First-principles data

GGA-PBEsol predicts that BeHg4Te5 (#82) (+1.6% biaxial strain parallel to (001)) has a cell volume per atom of 31.9 Å³/atom. rMS-RPBEl gives CuAu-ordered copper indium sulfide (+1.6% biaxial strain parallel to (001)) a cell volume per atom of 21.9 Å³/atom. In the lab, unstrained CuInS2 (I-42d) shows a volume of 21.22 Å³/atom (diffraction). GGA-PBEsol gives Cd5Hg2Se7 (#160) a cell volume per atom of 28.5 Å³/atom. PET-OMat-S (machine-learned potential) gives Cs4Li3AgTi2Te8 (#5) a cell volume per atom of 37.8 Å³/atom.